SrRh2Ge2 (I4/mmm): calculated and measured properties

Lattice constant a: calculated: DFT-PBE 4.234 Å; DFT-r2SCAN 4.191 Å | measured: 4.193 Å (powder XRD)
Lattice constant c: calculated: DFT-PBE 10.9 Å; DFT-r2SCAN 10.87 Å | measured: 10.724 Å (ThCr2Si2 type, X-ray powder diffraction)